Simulation summary

PET-OMat-S (machine-learned potential) predicts that trigonal Al$_2$B$_2$N$_3$As (space group No. 156) has an elastic modulus C$_{11}$ of 193.9 GPa, an elastic modulus C$_{12}$ of 222.7 GPa, an elastic modulus C$_{13}$ of 80.89 GPa, an elastic modulus C$_{33}$ of 450.5 GPa and an elastic modulus C$_{44}$ of 74.78 GPa. PBE+D3(BJ) predicts that hexagonal WSnS$_4$ (space group No. 187) (remark: doubtful: the cell is unstable against strain in DFT) has an elastic modulus C$_{11}$ of 193.2 GPa, an elastic modulus C$_{12}$ of 57.72 GPa, an elastic modulus C$_{13}$ of 8.50 GPa, an elastic modulus C$_{33}$ of 50.56 GPa and an elastic modulus C$_{44}$ of -14.13 GPa. As measured, Rb (Im-3m) has a C11 of 3.42 GPa (6 K), a C12 of 2.45 GPa (single crystal, 298 K) and a C44 of 1.71 GPa (cubic, single crystal, 170 K). SevenNet-0 (machine-learned potential) gives Rb (space group Im-3m) (remark: doubtful: the result may have an error that comes from the set-up or the analysis) an elastic modulus C$_{11}$ of 0.00 GPa, an elastic modulus C$_{12}$ of 0.00 GPa and an elastic modulus C$_{44}$ of 0.00 GPa. DFT-PBEsol gives A15 V$_3$Al (remark: doubtful: the cell is unstable against strain in DFT) an elastic modulus C$_{11}$ of -233.6 GPa, an elastic modulus C$_{12}$ of 378.1 GPa and an elastic modulus C$_{44}$ of -208.4 GPa. PET-OMAD-S (machine-learned potential) gives LiAg (space group Pm-3m) (on the lattice of MgAg) an elastic modulus C$_{11}$ of 19.77 GPa, an elastic modulus C$_{12}$ of 20.94 GPa and an elastic modulus C$_{44}$ of 23.61 GPa. PET-OMAD-S (machine-learned potential) gives hexagonal Be$_3$In (space group No. 187) (remark: doubtful: the cell is unstable against strain in DFT) an elastic modulus C$_{11}$ of 92.61 GPa, an elastic modulus C$_{12}$ of 107.2 GPa, an elastic modulus C$_{13}$ of 51.12 GPa, an elastic modulus C$_{33}$ of 122.8 GPa and an elastic modulus C$_{44}$ of -47.81 GPa. LDA+U gives cubic Na$_2$O (disodium oxide) (space group No. 224) (using the Ag$_2$O cell parameters) an elastic modulus C$_{11}$ of 51.85 GPa, an elastic modulus C$_{12}$ of 74.91 GPa and an elastic modulus C$_{44}$ of 6.94 GPa. PET-OMat-S (machine-learned potential) gives rhombohedral ordered Cs$_{0.5}$Na$_{0.5}$H (space group No. 166) an elastic modulus C$_{11}$ of 16.43 GPa, an elastic modulus C$_{12}$ of 14.77 GPa, an elastic modulus C$_{13}$ of 5.69 GPa, an elastic modulus C$_{33}$ of 32.48 GPa and an elastic modulus C$_{44}$ of 9.31 GPa. PET-OMat-S (machine-learned potential) gives WRh (space group Pm-3m) (on the lattice of WMo) an elastic modulus C$_{11}$ of -44.21 GPa, an elastic modulus C$_{12}$ of 331.9 GPa and an elastic modulus C$_{44}$ of 32.85 GPa. CHGNet 0.3.0 (machine-learned potential) predicts that tetragonal Ni$_2$TeO (space group No. 123) (remark: not the ground state) has an elastic modulus C$_{11}$ of 195.8 GPa, an elastic modulus C$_{12}$ of 164.6 GPa, an elastic modulus C$_{13}$ of 42.72 GPa, an elastic modulus C$_{33}$ of 312.5 GPa and an elastic modulus C$_{44}$ of -19.81 GPa. rev-vdW-DF2 gives hexagonal ScBN$_2$ (space group No. 187) (remark: doubtful: the cell is unstable against strain in DFT) an elastic modulus C$_{11}$ of -297.0 GPa, an elastic modulus C$_{12}$ of 805.6 GPa, an elastic modulus C$_{13}$ of 44.50 GPa, an elastic modulus C$_{33}$ of 136.0 GPa and an elastic modulus C$_{44}$ of 57.72 GPa. Experimentally, Ag (Fm-3m) has a C11 of 122 GPa (fcc), a Poisson's ratio of 0.37 (fcc, 298 K) and a longitudinal speed of sound of 3.6 km/s (isotropic). DFT-PBEsol gives Ag (space group Fm-3m) (remark: doubtful) an elastic modulus C$_{11}$ of 143.4 GPa, an isotropic Poisson ratio (VRH) of 0.365 and an isotropic aggregate V$_P$ of 3.925 km s⁻¹. MACE-MPA-0 (machine-learned potential) predicts that CuPtMn2 (space group F-43m) (remark: not the ground state) has an elastic modulus C$_{11}$ of 125.5 GPa, an elastic modulus C$_{12}$ of 148.4 GPa and an elastic modulus C$_{44}$ of 100.3 GPa. MACE-MPA-0 (machine-learned potential) predicts that tetragonal Pd$_3$Ni$_3$Mg$_2$N$_2$ (space group No. 99) (remark: doubtful: it relaxed to a cell whose proportions differ from the given one's by over 8%) has an elastic modulus C$_{11}$ of 209.2 GPa, an elastic modulus C$_{12}$ of 101.8 GPa, an elastic modulus C$_{13}$ of 117.9 GPa, an elastic modulus C$_{33}$ of 186.7 GPa and an elastic modulus C$_{44}$ of -51.94 GPa. MACE-MPA-0 (machine-learned potential) predicts that HfGeO4 (space group P-4m2) (remark: doubtful: the cell is unstable against strain in DFT) has an elastic modulus C$_{11}$ of 271.6 GPa, an elastic modulus C$_{12}$ of 268.9 GPa, an elastic modulus C$_{13}$ of 64.08 GPa, an elastic modulus C$_{33}$ of 162.6 GPa and an elastic modulus C$_{44}$ of -293.4 GPa. SevenNet-0 (machine-learned potential) gives PdS2 (space group Pa-3) (on the lattice of PdSe2) an elastic modulus C$_{11}$ of -136.3 GPa, an elastic modulus C$_{12}$ of 152.8 GPa and an elastic modulus C$_{44}$ of 8.84 GPa. PET-OMAD-S (machine-learned potential) gives PbHgSSe (space group R3m) an elastic modulus C$_{11}$ of 48.08 GPa, an elastic modulus C$_{12}$ of 35.79 GPa, an elastic modulus C$_{13}$ of 24.82 GPa, an elastic modulus C$_{33}$ of 51.18 GPa and an elastic modulus C$_{44}$ of -17.29 GPa. PET-OMat-S (machine-learned potential) gives trigonal SrGeP$_2$ (space group No. 156) an elastic modulus C$_{11}$ of 33.13 GPa, an elastic modulus C$_{12}$ of 28.79 GPa, an elastic modulus C$_{13}$ of 25.69 GPa, an elastic modulus C$_{33}$ of 101.5 GPa and an elastic modulus C$_{44}$ of -8.96 GPa. SevenNet-l3i5 (machine-learned potential) predicts that trigonal La$_2$YLuO$_6$ (space group No. 156) has an elastic modulus C$_{11}$ of 192.4 GPa, an elastic modulus C$_{12}$ of 136.4 GPa, an elastic modulus C$_{13}$ of 78.03 GPa, an elastic modulus C$_{33}$ of 140.2 GPa and an elastic modulus C$_{44}$ of 56.47 GPa. MACE-MPA-0 (machine-learned potential) gives trigonal TaSiC$_2$ (space group No. 156) an elastic modulus C$_{11}$ of 273.5 GPa, an elastic modulus C$_{12}$ of 130.0 GPa, an elastic modulus C$_{13}$ of 128.7 GPa, an elastic modulus C$_{33}$ of 309.3 GPa and an elastic modulus C$_{44}$ of 2.91 GPa. DFT-PBEsol gives cubic PtCuTi (space group No. 216) (remark: doubtful: the cell is unstable against strain in DFT) an elastic modulus C$_{11}$ of 141.7 GPa, an elastic modulus C$_{12}$ of 166.8 GPa and an elastic modulus C$_{44}$ of -58.79 GPa. DFT-PBE gives rock-salt vanadium monoxide (space group No. 225) (remark: doubtful: the cell is unstable against strain in DFT) an elastic modulus C$_{11}$ of 453.1 GPa, an elastic modulus C$_{12}$ of 139.6 GPa and an elastic modulus C$_{44}$ of -79.42 GPa. PET-MAD-S 1.6 (machine-learned potential) gives ZnLi (space group Pm-3m) an elastic modulus C$_{11}$ of 34.03 GPa, an elastic modulus C$_{12}$ of 37.23 GPa and an elastic modulus C$_{44}$ of 44.83 GPa. PET-OMat-S (machine-learned potential) gives cubic Pb (metallic lead) (space group No. 229) (remark: doubtful: the cell is unstable against strain in DFT) an elastic modulus C$_{11}$ of 35.21 GPa, an elastic modulus C$_{12}$ of 44.54 GPa and an elastic modulus C$_{44}$ of 17.33 GPa.